{"formula": "MgCdSe2", "sg": "R3m", "xc": "DFT (PBE)", "formation energy from the elements [eV/atom]": -0.93}
{"formula": "tetragonal Cu2 Ge1", "sg": "P4/nmm", "xc": "DFT (PBE)", "formation energy from the elements [eV/atom]": 0.05}
{"formula": "tetragonal Ga1 Pt3", "sg": "I4/mcm", "experiment": "Ga1 Pt3 (Pm-3m): formation enthalpy = -165 kJ/mol (powder, direct synthesis calorimetry at 1373 K)", "xc": "DFT (r2SCAN)", "formation energy from the elements [eV/atom]": -0.48}
{"formula": "trigonal Be2 Ca1 P2", "sg": "P-3m1", "xc": "DFT (PBEsol)", "formation energy from the elements [eV/atom]": -0.76}
{"formula": "LuAuGe", "sg": "P63mc", "xc": "MACE-MPA-0 (machine-learned potential)", "formation energy from the elements [eV/atom]": -0.79}
{"formula": "tetragonal C3 Hf1 Zr2", "sg": "I4/mmm", "xc": "PET-OMAD-S (machine-learned potential)", "formation energy from the elements [eV/atom]": -0.96}
{"formula": "Zr2Si", "sg": "I4/mcm", "experiment": "formation enthalpy = -50 kcal/mol (CuAl2 type, 298 K)", "xc": "DFT (PBE)", "formation energy from the elements [eV/atom]": -0.80}
{"formula": "cubic Ru1 Si1 V1", "sg": "F-43m", "xc": "DFT (PBEsol)", "formation energy from the elements [eV/atom]": -0.25}
{"formula": "rock salt ZrN", "experiment": "formation enthalpy = -365.3 kJ/mol (298.15 K)", "xc": "DFT (r2SCAN)", "formation energy from the elements [eV/atom]": -1.94}
{"formula": "trigonal B1 Ga1 P3 Sb1", "sg": "P3m1", "xc": "PBE+D3", "formation energy from the elements [eV/atom]": 0.09}
{"formula": "Ca4SO3", "sg": "Pm-3m", "xc": "DFT (PBE)", "formation energy from the elements [eV/atom]": -2.54}
{"formula": "Ta3VC2", "sg": "P3m1", "xc": "MS2", "remark": "doubtful: it includes the strain energy of another functional's geometry", "formation energy from the elements [eV/atom]": -0.54}
{"formula": "cubic La3 Pb1 Te4", "sg": "Pm-3m", "xc": "rev-vdW-DF2", "formation energy from the elements [eV/atom]": -1.26}
{"formula": "tetragonal Al5 Mo1 Nb1 Ti1", "sg": "P4/mmm", "xc": "PET-MAD-S 1.6 (machine-learned potential)", "formation energy from the elements [eV/atom]": -0.29}
{"formula": "cubic Al1 Mo1 Ni1 W1", "sg": "F-43m", "xc": "SevenNet-l3i5 (machine-learned potential)", "formation energy from the elements [eV/atom]": 0.00}
{"formula": "rhombohedral Mo1 N2 Ti1", "sg": "R3m", "xc": "DFT (PBE)", "formation energy from the elements [eV/atom]": -0.78}